First-principles data

Crystal, Symmetry, Case, experimental value, Method, Volume [Å³/atom]
PdPt2LaSi2, P-3m1, -, -, PBEsol, 17.7
ZnIn2SiN4, Pm, -, -, MACE-MPA-0 (machine-learned potential), 13.6
Ca2La4In2SO, I4/mmm, -, -, SG4, 27.5
PtSnS3Te, Pm, -, -, rVV10, 23.7
zinc-blende GaN, -, -2% equibiaxial strain in (110), unstrained GaN (P63mc): volume = 11.52 Å³/atom (diffraction), rMS-RPBEl, 11.2
TiZr2S3H3I3, Cm, -, -, MACE-MPA-0+D3(BJ) (machine-learned potential), 19.1
Ba3SeO6, R-3, -, -, MACE-MPA-0+D3(BJ) (machine-learned potential), 16.1
TaS2, R-3m, -2.4% uniaxial deformation along [1-100], unstrained TaS2 (Fmm2): volume = 35.06 Å³/atom (diffraction), rVV10, 20.0
Nb2BaO6, C2/m, -1.6% uniaxial deformation along [001], unstrained Nb2BaO6 (P21/c): volume = 13.86 Å³/atom (diffraction), HSE06, 15.5
TaPtCu4, F-43m, -, -, r2SCAN+rVV10, 12.6
GeSi8C, R3m, -, -, GFN1-xTB (tight binding), 20.0
Al2ZnO4 spinel, Fd-3m, -0.75% uniaxial deformation along [110], unstrained Al2ZnO4 (Fd-3m): volume = 9.44 Å³/atom (diffraction), r2SCAN, 9.4
CaBO3, P1, -, -, MACE-MPA-0 (machine-learned potential), 12.5
RuZn2, P4/mmm, -, -, vdW-DF3-opt1, 16.6
Ti2Bi, I4/mmm, +3% biaxial strain in the (100) plane, -, HISS, 19.9
MgC2, C2/m, -, -, PET-MAD-S 1.6+D3(BJ) (machine-learned potential), 12.0